Calculated properties

r2SCAN+rVV10 run on ordered SnS1.5Se0.5 (Cm, no. 8), freestanding sheet, layer count 2 (remark: doubtful) finished: ionization energy = 6.77 eV
r²SCAN run on Bi2Te3 (R-3m), sheet, 3 layers finished: electron affinity = 4.36 eV; vs lab value: Bi2Te3 (R-3m): electron affinity 5.2 eV
PBE+D3(BJ) run on NbWS2Se2 (P-6m2, no. 187), Sb-for-Se substitution, 1 out of 8 finished: substitution energy = 1.96 eV
r²SCAN run on Nb4CN (010) surface (P21/m, no. 11), film thickness 9.3 Å finished: surface energy = 2.99 J/m2
PBE+D3(BJ) run on 1T'-molybdenum ditelluride finished: lattice constant a = 6.331 Å, lattice constant b = 3.469 Å, lattice constant c = 13.31 Å; vs lab value: a = 6.328, b = 3.477 Å (1T' monoclinic, 300 K, monoclinic setting, neutron powder diffraction, on the paper's own axes)
GGA-PBEsol run on LaN3O6 (R3m) finished: lattice constant a = 10.32 Å, lattice constant c = 4.279 Å
PBE+D3(BJ) run on CuAgAl2Se4 (I-4, no. 82) finished: mean electron mass = 0.13 m_e
SevenNet-0 (machine-learned potential) run on Ba3CdInSb4 (Cm, no. 8) (remark: doubtful: the cell and its end members may not have kept one structure) finished: energy of mixing from Ba3Cd2Sb4 and Ba3In2Sb4 in the C2/m structure = -1.566 meV/atom
GGA-PBEsol run on Li2AuP (P-3m1, no. 164), neutral Au vacancy defect, 72-atom supercell, +1.2% in-plane biaxial strain, (0001)-oriented in the ordered crystal's frame finished: mean outward shift of the defect site's first shell of neighbours = -0.015 Å, largest shift of a host atom = 0.243 Å
GGA-PBEsol run on ordered InTe0.5Se0.25S0.25, freestanding sheet finished: electron affinity = 4.36 eV
GGA-PBE run on GaBP2 (R3m), neutral Ga vacancy, under +1% of biaxial strain in the (0001) plane ({111} on the underlying cubic axes), 28-atom cell, from the pure elements finished: defect formation energy = 2.48 eV
optB88-vdW run on LiMn2InTe4 (I-42m, no. 121), neutral In-on-Mn antisite, 32-atom host supercell (remark: doubtful: the moment doesn't fit the electron count, so bands are partly filled on this k-mesh) finished: net spin moment of the cell = 4.251 μB, largest spin moment on one atom = 4.404 μB
GGA-PBE run on ordered Zr0.5Ti0.5Si, thin (100)-oriented layer, slab thickness of about 7 Å, indexed in the ordered cell, Ti atoms nearest the surface replaced with Hf finished: work function = 3.65 eV
rSCAN run on Co2GeSi (P21), (001) surface, 9.0 Å film finished: work function = 4.65 eV
GGA-PBEsol run on RbK2B2Ta3O12 (Amm2) finished: energy of mixing from K3B2Ta3O12 and Rb3B2Ta3O12 in the P-62m structure = 0.348 meV/atom
BLYP run on In2Ga3AlP6 (Cm), Si substituting for P (site 6 of 6), 16.7% Si (remark: doubtful) finished: theoretical widest gap near the Fermi level = 0.629 eV
GGA-PBE run on YScN2 (P4/nmm, no. 129) finished: shear modulus (Hill average) = 129.7 GPa, Young's modulus (Hill average) = 310.2 GPa, elastic constant C11 = 345.9 GPa, elastic constant C12 = 75.64 GPa, elastic constant C13 = 87.46 GPa, elastic constant C33 = 334.9 GPa
PBEsol+D3(BJ) run on In2SeS (P63mc), sheet, 3 layers (remark: doubtful) finished: ionization energy = 5.97 eV
WC run on rhombohedral Sb (R-3m), (0001) surface, 7.3 Å film (remark: doubtful: it includes the strain energy of another functional's geometry) finished: surface energy = 0.27 J/m2
WC run on rock-salt LuBi (Fm-3m), (001) surface, 12.3 Å film (remark: doubtful: it includes the strain energy of another functional's geometry) finished: surface energy = 0.63 J/m2
RPBE run on PdAuSn8 (010) surface (C222, no. 21), film thickness 17.7 Å finished: density of states within about 0.2 eV of the Fermi level = 0.461 states/eV per atom
rigid-ion Morse (force field) run on ordered Ba0.5Sr0.5TiO3 (Fm-3m, no. 225) finished: volume = 12.5 Å³/atom
PET-OMat-S (machine-learned potential) run on HfMoCN (P3m1, no. 156), neutral Hf-on-Mo antisite, 36-atom simulation cell, with respect to the elemental phases finished: defect formation energy = -0.39 eV
GGA-PBE run on zinc telluride (ZnTe), (110) facet, film thickness 4.4 Å finished: ionization energy = 5.40 eV; vs lab value: ionisation energy 5.76 eV ((110) face)